Simulation summary

[HSE06] HfO2 (P42/nmc), Ce substituting for Hf, 1 in 8: unit cell dimension a = 3.592 Å, c-axis length = 5.186 Å, average bond length at the dopant site (4 nearest neighbors) = 2.238 Å, atomic volume change ΔΩ/Ω0 = 2.708 %
[r2SCAN] Sc₅SiS₄ (I4/m, tetragonal): volume per atom = 18.3 Å3/atom
[PET-MAD-S 1.6 (machine-learned potential)] FrKScAgCl6 (F-43m): formation energy from the elements = -2.07 eV atom⁻¹
[HSE06] Cd₂ZnSe₃ (P3m1, trigonal): calculated electronic band gap = 1.58 eV [experiment: Cd2ZnSe3 (alloy, P63mc): band gap = 1.99 eV (295 K, photoluminescence)]
[PBEsol] MgScNb₂N₄ (P2/m, monoclinic), nitrogen-site oxygen (next to 2 Mg, 3 Nb and 1 Sc), substituted fraction x = 1/16 (remark: doubtful: the cells may differ in a second way, such as a distortion that only some of them made, so their differences needn't come from the stated change): substitutional energy = -2.39 eV
[LDA] γ-molybdenum monocarbide: density of electronic states g(E) within roughly 0.4 eV on either side of the Fermi level = 0.232 states/eV per atom
[r2SCAN+SOC] PtAgHg₃Cu₃ (Pmmm, orthorhombic): density of electronic states g(E) within roughly 0.4 eV on either side of the Fermi level = 0.307 states/eV per atom
[optB88-vdW] Mg₆ZnAl (C2/m, monoclinic): density of electronic states g(E) within roughly 0.4 eV on either side of the Fermi level = 0.374 states/eV per atom
[v2-sregTM] Ag₅Se₂S(100) slab (Imm2, orthorhombic), t_film = 10.9 Å: density of electronic states g(E) within roughly 0.2 eV on either side of the Fermi level = 0.512 states/eV per atom
[PBEsol] MgSc5Zn4 (P4/mmm), Zr substituting for Sc (site 3 of 3), 1 in 20: density of electronic states g(E) within roughly 0.4 eV on either side of the Fermi level = 0.891 states/eV per atom
[BEEF-vdW] Nb₁₁Mo(010) slab (Cmmm, orthorhombic), t_film = 6.9 Å: density of electronic states g(E) within roughly 0.2 eV on either side of the Fermi level = 1.324 states/eV per atom
[SevenNet-0 (machine-learned potential)] Zr₄AgZn(110) slab (P4/mmm, tetragonal), t_film = 9.2 Å: E_surf = 1.36 J/m2